DFT results

When LaAuGe (P-6m2) is calculated with PET-OMat-S (machine-learned potential), the V/N is 24.3 A^3/atom. In experiments on LaAuGe (P63mc), the volume is 23.45 Å³/atom (diffraction).
When MgV2Rh3 (P4/mmm, #123) is calculated with DFT (PBEsol), the enthalpy of formation is -0.40 eV atom⁻¹.
We ran HISS on SrCaAuAg (F-43m, #216) and found that its K_0 is 35 GPa.
We ran DFT (PBEsol) on TlHSnF6 (P1, #1) (remark: doubtful) and found that its cell length b is 5.473 Å and its lattice parameter c is 5.900 Å.
We ran rVV10 on Tl3SeCl (C2/m, #12) and found that its K_0 is 22 GPa.
When CaFe2O4-type SrSc2O4 is calculated with DFT (PBEsol), the highest Γ-point phonon frequency of the simulation cell is 630.8 cm^-1.
We ran r2SCAN meta-GGA on CaRuO4 (I41/a, #88) and found that its maximum local spin moment is 0.906 Bohr magnetons.
We ran DFT (PBEsol) on hcp Au (P63/mmc) and found that its K_0 is 174 GPa. As measured, Au (Fm-3m) has a bulk modulus of 165 GPa (typical value).
When AlB2-type VB2 (P6/mmm, #191) (under uniaxial strain of -1.5% in the [0001] direction) is calculated with r2SCAN meta-GGA, the average DOS within approximately ±0.2 eV of the Fermi level is 0.373 states/eV per atom, the mean magnitude of the group velocity on the Fermi surface is 5.210 10⁵ m/s, the ΔE vs. the undeformed cell is 2.632 meV per atom and the uniaxial stress σ (positive in tension) is -7.327 GPa.
We ran r2SCAN meta-GGA on Pd2In2Sn (P-3m1, #164) and found that its density is 9.191 g/cm^3, its average nearest-neighbor distance is 2.743 Å, its a-axis lattice constant is 4.580 Å, its lattice parameter c is 5.582 Å and its average distance from the Pd site to its 11 nearest neighbors is 2.910 Å.
When La4Te2Se2HF3 (Cm) is calculated with r2SCAN meta-GGA, the V/N is 22.6 A^3/atom.
When NaBiTi2O6 (Imm2, #44) is calculated with HSE06 hybrid DFT, the calculated VBM–CBM gap is 3.69 eV. As measured, Bi0.5Na0.5TiO3 (rhombohedral perovskite, R3c) has a band gap of 3.3 eV.
When TaWRu3 (Cmcm, #63) is calculated with PET-MAD-S 1.6 (machine-learned potential) (remark: without LO-TO splitting), the highest phonon wavenumber at q = 0 (without LO–TO splitting) is 250 cm^-1.
When NaK3ZrSe4 (P-43m) is calculated with WC (remark: without LO-TO splitting), the highest phonon wavenumber at q = 0 (without LO–TO splitting) is 269 cm^-1.
When La2Se2HF (P-6m2, #187) is calculated with DFT (PBEsol), the average electron effective mass is 0.37 m_0.
We ran r2SCAN meta-GGA on ReSSe (F-43m, #216) and found that its density is 8.663 g/cm^3, its average nearest-neighbor distance is 2.425 Å, its a-axis lattice constant is 9.696 Å and its average distance from Se to its 3 nearest neighbors is 2.634 Å.